Calculations on Ca₂P in R3̄m with vdW-DF-cx yield a computed band-gap energy of 0.0 eV.
With PBE, we obtain for Cd3HgSTe3 in Pm (+1% biaxial strain in the (100) plane) a computed band-gap energy of 0.0 eV.
With r²SCAN, we obtain for RhCo₃Ni₄Al₈ in P4/mmm a computed band-gap energy of 0.0 eV.
Calculations on WMoSe₄ in Pmma (+3% biaxial strain in the (100) plane, other dimensions held) with HSE06@PBE yield a computed band-gap energy of 1.2 eV. When Mo0.5W0.5Se2 (monolayer, P63/mmc) is measured, the optical gap is 1.57 eV (monolayer, 300 K, photoluminescence).
With LDA, we obtain for ZrSSe in P3m1 a computed band-gap energy of 0.2 eV. Experimentally, ZrSSe (P-3m1) has a band gap of 1.46 eV (single crystal, n-type, approximate).
Calculations on zinc-blende AlP in F-43m (+3.6% uniaxial strain along [110]) with HSE06@PBE yield a computed band-gap energy of 2.1 eV. In experiments on unstrained AlP (zincblende, F-43m), the band gap is 2.45 eV (298 K, indirect).
Calculations on In₄P₃As in Amm2 with AM05 yield a computed band-gap energy of 0.3 eV.
Calculations on Si₈C₃Ge₅ in Cm (-1.2% biaxial strain in the (001) plane) with PBEsol yield a computed band-gap energy of 0.0 eV.